Calculated properties

- Mg5SnO6 (Cm): SevenNet-0 (machine-learned potential) (remark: without LO-TO splitting) highest zone-center phonon 611 cm⁻¹
- γ′-NbCo3, under biaxial strain of -3% in the (001) plane, other dimensions fixed: PET-OMAD-S (machine-learned potential) (remark: without LO-TO splitting) highest zone-center phonon 294 cm⁻¹
- Ge1 S1 Se1 (P3m1, no. 156): r²SCAN+rVV10 (remark: without LO-TO splitting) highest zone-center phonon 369 cm⁻¹
- tiemannite (mercury selenide), -1.2% equibiaxial strain in (001): PBEsol (remark: without LO-TO splitting) highest zone-center phonon 131 cm⁻¹; vs experiment: unstrained HgSe (F-43m): highest zone-centre phonon = 133 cm⁻¹ (90 K, Raman scattering)
- CuI (copper(I) iodide) (P4/nmm, no. 129), -1% uniaxial strain parallel to [110]: PBE+D3(BJ) (remark: without LO-TO splitting) highest zone-center phonon 159 cm⁻¹; vs experiment: unstrained CuI (F-43m): highest zone-centre phonon = 126 cm⁻¹ (300 K, inelastic neutron scattering)
- Al1 Cu3 (P4/mmm, no. 123), -3% uniaxial strain parallel to [001]: EAM (force field) (remark: without LO-TO splitting) highest zone-center phonon 314 cm⁻¹
- CdZn2OTe2 (Cm): r2SCAN (remark: without LO-TO splitting) highest zone-center phonon 475 cm⁻¹
- B1 Ga1 P2 (P3m1, no. 156), -1% uniaxial strain parallel to [0001]: PBE (remark: without LO-TO splitting) highest zone-center phonon 708 cm⁻¹
- CuAu-ordered Ga0.5Al0.5N (P-4m2, no. 115), +2% equibiaxial strain in (001): MACE-MPA-0+D3(BJ) (machine-learned potential) (remark: without LO-TO splitting) highest zone-center phonon 684 cm⁻¹
- titanium dioxide (anatase): PBE (remark: without LO-TO splitting) highest zone-center phonon 602 cm⁻¹; vs experiment: highest zone-centre phonon = 639 cm⁻¹ (anatase, powder, Raman)
- rosiaite-type calcium metaantimonate: PBE (remark: without LO-TO splitting) highest zone-center phonon 629 cm⁻¹
- HfWSiPd (Pmmm), on the lattice of HfWSiGe: PET-OMAD-S (machine-learned potential) (remark: without LO-TO splitting) highest zone-center phonon 316 cm⁻¹